First-principles data

vdW-DF-C09 run on gallium nitride (GaN) (space group P6̄m2) (remark: doubtful: it relaxed to a cell whose proportions differ from the given one's by over 8%) finished: bulk modulus = 109 GPa [experiment: GaN (P63mc): bulk modulus = 180 GPa]
DFT (PBEsol) run on A-type scandium oxide finished: bulk modulus = 182 GPa [experiment: Sc2O3 (Ia-3): bulk modulus = 188 GPa (isothermal)]
MACE-MPA-0 (machine-learned potential) run on Bi₂ScAlO₆ (space group P4/mmm) finished: bulk modulus = 161 GPa
DFT (PBE) run on Zn3Ga2O6 (space group R3m) finished: bulk modulus = 151 GPa
GFN1-xTB (tight binding) run on ordered Ge₀.₂₅Si₀.₇₅ (space group P3m1) finished: bulk modulus = 81 GPa
SevenNet-0+D3(BJ) (machine-learned potential) run on wurtzite magnesium telluride finished: bulk modulus = 35 GPa
SevenNet-l3i5 (machine-learned potential) run on Ag9InSnSb (space group P4mm) finished: bulk modulus = 77 GPa
r2SCAN+rVV10 run on ordered W₀.₅Mo₀.₅O₂ (space group P6̄m2) finished: bulk modulus = 117 GPa